Computed values

Calculations on a sheet of β-GaSe (space group P63/mmc) (2 layers) with PBE+D4 yield an ionization potential of 5.55 eV. In the lab, GaSe (P-6m2) shows an ionisation energy of 5.4 eV (ultraviolet photoemission in ultrahigh vacuum). With PBEsol, we obtain for the tetragonal germanium disulfide(110) surface (space group I-42d) (thickness t = 7.9 Å) an ionization potential of 6.61 eV. Calculations on the (11-20) surface of BaCa2Sb2 (barium calcium antimonide) (space group P-3m1) (thickness t = 5.1 Å) with LDA yield an ionization potential of 3.88 eV. With r²SCAN, we obtain for the rhombohedral lanthanum oxyfluoride(0001) surface (thickness t = 13.4 Å) an ionization potential of 5.79 eV. With HSE06, we obtain for an isolated sheet of Ge4Se3S an ionization potential of 4.45 eV. With PBEsol, we obtain for an isolated sheet of BiInBr6 (bismuth indium bromide) (at an in-plane biaxial strain of +2.4%) an ionization potential of 7.18 eV. With PBEsol, we obtain for the zinc-blende SiGe(110) surface (space group F-43m) (H-terminated 13.8 Å slab) an ionization potential of 4.40 eV. With revTPSS, we obtain for the (11-20) surface of CdSnMoO6 (cadmium tin molybdenum oxide) (space group P312) (thickness t = 8.0 Å) an ionization potential of 7.26 eV.